DFT results

| formula | space group | case | observed | functional | average volume per atom [A^3/atom] |
|---|---|---|---|---|---|
| ilmenite-type CuVO3 | R-3 | +1.5% [0001] uniaxial strain | - | BLYP | 10.8 |
| HfPd2In | P4/mmm | -0.8% (001) biaxial strain | - | MACE-MPA-0 (machine-learned potential) | 18.4 |
| wurtzite cadmium telluride | - | - | CdTe (F-43m): volume 34.01 Å³/atom (diffraction) | Stillinger-Weber (force field) | 34.4 |
| CuZnSi2O6 | P3m1 | - | - | MACE-MPA-0 (machine-learned potential) | 9.9 |
| LuCuO2 | R-3m | - | - | hybrid DFT (HSE06) | 14.8 |
| silicon disulfide | C2/m | - | SiS2 (I-42d): volume 21.34 Å³/atom (diffraction) | rev-vdW-DF2 | 17.4 |
| hexagonal rubidium hexafluoromanganate(IV) | - | ferromagnetic | Rb2MnF6 (P63mc): volume 15.67 Å³/atom (diffraction) | DFT (r2SCAN) | 16.0 |
| Ni2MoS2Se4 | P3m1 | - | - | r²SCAN+rVV10 | 19.1 |
| C8H8N4O2 | P21/c | at 0.5 gigapascals | C8H8N4O2 (P21/c) at ambient pressure: volume 8.95 Å³/atom (100 K, diffraction) | r²SCAN+D3(BJ)-ATM | 8.5 |
| Ti2GaN | P63/mmc | +0.75% uniaxial strain along [0001] | - | DFT (r2SCAN) | 12.9 |
| KPtH3 | P63/mmc | - | - | DFT-PBEsol | 14.7 |
| Rh2Ni | C2/m | - | - | SevenNet-0 (machine-learned potential) | 13.3 |
| Rn | Im-3m | - | - | rVV10 | 59.8 |
| SnGa4S7 | Pc | -2% (001) biaxial strain | unstrained SnGa4S7 (Pc): volume 22.91 Å³/atom (293 K, diffraction) | DFT (r2SCAN) | 22.7 |
| monoclinic indium tantalate | - | - | volume 11.98 Å³/atom (diffraction) | DFT-PBEsol | 12.1 |
| WTa3Te8 | P-6m2 | at 4 gigapascals | - | rev-vdW-DF2 | 24.5 |